First-principles data

| Crystal | Symmetry | System | Method | Remark | ΔH_f [eV per atom] | experiment |
|---|---|---|---|---|---|---|
| BaCaO8W2 | I-4 | - | LDA | doubtful: it includes the strain energy of another functional's geometry | -2.95 | - |
| LaNi2As2 | I4/mmm | - | r²SCAN | - | -0.92 | - |
| Cu2LiNaSe4Ti | P-42m | - | r²SCAN | - | -1.00 | - |
| Ag3Ca3P2Sb | P-62m | - | WC | doubtful: it includes the strain energy of another functional's geometry | -0.80 | - |
| B4CrMo | Immm | - | GGA-PBEsol | - | -0.34 | - |
| double perovskite LiO6ReSr2 | I4/m | - | MACE-MPA-0 (machine-learned potential) | - | -2.49 | - |
| MgO4Sn2Zn | P4/mmm | - | GGA-PBEsol | - | -1.25 | - |
| CGe4Si5 | Imm2 | - | GGA-PBEsol | - | 0.13 | - |
| Ga3P2N | Cc | - | PBEsol+D3 | - | -0.43 | - |
| ReSSe | P-3m1 | atomically thin sheet, 1-layer-thick film | r2SCAN+rVV10 | doubtful: it includes the strain energy of another functional's geometry | -0.17 | - |
| K8SeS3 | Pm-3m | - | PET-OMat-S+D3(BJ) (machine-learned potential) | - | -1.17 | - |
| F2H2K2Mg | I4/mmm | - | PBE+D3(BJ) | - | -1.84 | - |
| Al2Ga2O8Si | Cm | - | r²SCAN | - | -2.75 | - |
| NaLiBa5CaN2 | Amm2 | - | GGA-PBEsol | - | -0.33 | - |
| HfS2SnTe2 | P2/m | - | LAK | doubtful: it includes the strain energy of another functional's geometry | -0.78 | - |
| potassium hexafluorobismuthate | P42/mcm | - | SevenNet-0 (machine-learned potential) | - | -2.18 | - |
| Pt2S2Se6SnTi | Cm | - | LAK | doubtful: it includes the strain energy of another functional's geometry | -0.58 | - |
| alpha-cristobalite germanium dioxide | P41212 | - | MACE-MPA-0 (machine-learned potential) | - | -1.79 | GeO2 (P3121): formation enthalpy = -550 kJ/mol (298 K, thermochemical tables) |
| Au3Cu2Pd2Si3 | P2/m | - | GGA-PBEsol | - | -0.16 | - |
| Ge2Sb4SeTe7 | Cm | - | PET-MAD-S 1.6 (machine-learned potential) | doubtful: it includes the strain energy of another functional's geometry | -0.11 | - |
| SSeZr | R3m | - | PET-MAD-S 1.6 (machine-learned potential) | doubtful: it includes the strain energy of another functional's geometry | -1.51 | - |
| Al2N3Y | P-3m1 | - | r²SCAN | doubtful: it includes the strain energy of another functional's geometry | -1.40 | - |
| AsGa4In4Sb7 | Pm | - | PET-MAD-S 1.6 (machine-learned potential) | - | -0.22 | - |
| FeMnSb | P-62m | - | r²SCAN | - | 0.14 | - |
| Si4TiZr | C2/m | - | PET-OMat-S (machine-learned potential) | - | -0.58 | - |
| BiS3Sb | R3m | atomically thin sheet, 1-layer-thick film | PBE+D3(BJ) | - | -0.34 | - |
| B2 AgSc | - | - | GGA-PBE | doubtful: it includes the strain energy of another functional's geometry | -0.28 | formation enthalpy = -52.5 kJ/mol |
| α-lanthanum dicarbide | - | - | GGA-PBE | - | -0.25 | formation enthalpy = -17 kcal/mol (298 K) |
| Bi2SSb6Se5Te6 | Pm | - | MACE-MPA-0+D3(BJ) (machine-learned potential) | - | -0.25 | - |
| rhombohedral perovskite AlBiO3 | - | - | r²SCAN | - | -2.26 | - |
| ZrSnHf2Si2O12 | C2 | - | MACE-MPA-0 (machine-learned potential) | - | -2.89 | - |
| C4GeSi5 | Cm | - | r²SCAN | doubtful: it includes the strain energy of another functional's geometry | 0.56 | - |